Computed values

DFT-r2SCAN gives Pr3Ga5O12 [Ia-3d] a mean atomic volume of 12 Å³ per atom.
DFT-r2SCAN gives GaBF<sub>4</sub> [I-42m] a mean atomic volume of 15 Å³ per atom.
r2SCANh gives chalcopyrite CaGeN<sub>2</sub> a mean atomic volume of 13 Å³ per atom.
DFT-r2SCAN gives KPt<sub>5</sub> [P6/mmm] a mean atomic volume of 19 Å³ per atom.
DFT-r2SCAN predicts that Ba<sub>2</sub>Sr<sub>6</sub>Ni [Fm-3m] has a mean atomic volume of 52 Å³ per atom.
DFT-HSE06 predicts that MgB2O4 [C2/c] has a mean atomic volume of 8 Å³ per atom.
DFT-r2SCAN predicts that MnFe6Ga6 [R-3m] has a mean atomic volume of 14 Å³ per atom.
DFT-HSE06 gives BaZnBe<sub>2</sub>O<sub>4</sub> [P-62c] a mean atomic volume of 12 Å³ per atom.
DFT-r2SCAN gives Heusler CuAuZn<sub>2</sub> a mean atomic volume of 14 Å³ per atom. Experiment gives it a volume of 14.38 Å³/atom (diffraction).
DFT-r2SCAN predicts that V64GeSi31C32 [P-6m2] has a mean atomic volume of 11 Å³ per atom.
DFT-r2SCAN predicts that Mg<sub>30</sub>CdZnO<sub>32</sub> [P4/mmm] has a mean atomic volume of 9 Å³ per atom.
DFT-r2SCAN predicts that K<sub>2</sub>HgO<sub>2</sub> [I4/mmm] has a mean atomic volume of 21 Å³ per atom. In experiments on K2HgO2 (I4/mmm), the volume is 21.42 Å³/atom (diffraction).
DFT-PBEsol predicts that YZrSn [P4/nmm] has a mean atomic volume of 25 Å³ per atom.
DFT-HSE06 gives Cd<sub>24</sub>Be<sub>7</sub>SnO<sub>32</sub> [Cm] a mean atomic volume of 14 Å³ per atom.
DFT-r2SCAN gives GdPt2In5Sn2 [I4/mmm] a mean atomic volume of 23 Å³ per atom.
DFT (LDA) gives PbInO2 [R-3m] a mean atomic volume of 16 Å³ per atom.
HSEsol gives Cd<sub>8</sub>GeSi<sub>8</sub>Sb<sub>15</sub> [C2] a mean atomic volume of 29 Å³ per atom.
r2SCAN+rVV10 predicts that CdAl<sub>4</sub>As<sub>4</sub>Se [R3m] has a mean atomic volume of 24 Å³ per atom.
DFT-HSE06 predicts that CuGeAsS [R3m] has a mean atomic volume of 20 Å³ per atom.
r2SCAN+rVV10 predicts that ZnTe [F-43m] has a mean atomic volume of 28 Å³ per atom. As measured, it has a volume of 28.22 Å³/atom (diffraction).
DFT-r2SCAN predicts that In<sub>8</sub>(BF<sub>6</sub>)(AsF<sub>6</sub>)<sub>7</sub> [R-3] has a mean atomic volume of 14 Å³ per atom.
r2SCAN+rVV10 gives MnTa<sub>4</sub>C<sub>2</sub>S<sub>4</sub> [P2/m] a mean atomic volume of 15 Å³ per atom.
PBE0 predicts that K<sub>8</sub>Li<sub>8</sub>Pb<sub>7</sub>TaF<sub>48</sub> [C2] has a mean atomic volume of 17 Å³ per atom.
DFT-r2SCAN predicts that AuSc<sub>3</sub>O<sub>6</sub> [P-1] has a mean atomic volume of 11 Å³ per atom.